First-principles data

Task: estimate the HSE result for LaY15O24 in C2.
Answer: theoretical band gap 5.52 eV

Task: estimate the HSE result for Ca₂OSc₂Si₂ in I4/mmm.
Answer: theoretical band gap 0.00 eV

In the lab, TlInS2 (monoclinic layered, C2/c) shows a band gap of 2.23 eV (300 K, optical measurements).
Q: What does HSE give for TlSe-type TlInS2 in I4/mcm?
A: The theoretical band gap is 1.40 eV.

Task: estimate the HSE result for Li₂MgO₄Pd in P2/m.
Answer: theoretical band gap 2.53 eV

Q: What does r²SCAN give for FeSbZr₂ in P2₁/m?
A: The theoretical band gap is 0.00 eV.

Q: What does HSE give for PbFCl-type terbium oxychloride (remark: 4f levels left out)?
A: The theoretical band gap is 6.42 eV.

Task: estimate the HSE result for Nb₂NiS₆ in C2/m.
Answer: theoretical band gap 0.00 eV

Q: What does r²SCAN give for CoPtRh₆ in P4/mmm?
A: The theoretical band gap is 0.00 eV.

Q: What does HSE give for CoTe in P4/nmm?
A: The theoretical band gap is 0.00 eV.

Q: What does HSE give for Al₂Cl₈LiRb in R3̄?
A: The theoretical band gap is 7.03 eV.

Q: What does HSE give for Br₉Cs₃Tb₂ in R3̄c (remark: 4f levels left out)?
A: The theoretical band gap is 5.11 eV.

Q: What does HSE give for Bi₄Cl₂I₂O₁₆Te₂ in Cc?
A: The theoretical band gap is 4.34 eV.

Task: estimate the HSE result for Li₄SSe in P4/mmm.
Answer: theoretical band gap 3.86 eV

Task: estimate the HSE result for PdTe₄Y₅ in I4/m.
Answer: theoretical band gap 0.00 eV

Task: estimate the HSE result for F₆K₂NaSb in P2₁/c.
Answer: theoretical band gap 5.43 eV

Q: What does HSE give for C₁₂H₂₀N₂O₅ in P1̄?
A: The theoretical band gap is 2.36 eV.

Q: What does r²SCAN give for Ca₂Pd in P6̄2m?
A: The theoretical band gap is 0.00 eV.

Task: estimate the r²SCAN result for Eu5Si3H in I422.
Answer: theoretical band gap 0.00 eV

Task: estimate the r²SCAN result for K₃NiO₂ in P4₁2₁2.
Answer: theoretical band gap 0.84 eV

Q: What does HSE give for Pm(BH4)3 in Fm-3c (remark: 4f levels left out)?
A: The theoretical band gap is 5.80 eV.

Q: What does HSE give for AgBa₄I₅ in Immm?
A: The theoretical band gap is 0.00 eV.

Q: What does HSE give for As₂Cs₂Sn in Ibam?
A: The theoretical band gap is 1.68 eV.

Task: estimate the HSE result for LaSiO3F in P-62c.
Answer: theoretical band gap 7.34 eV

Task: estimate the HSE result for Cr(N2H5)2(SO4)2 in P-1.
Answer: theoretical band gap 4.37 eV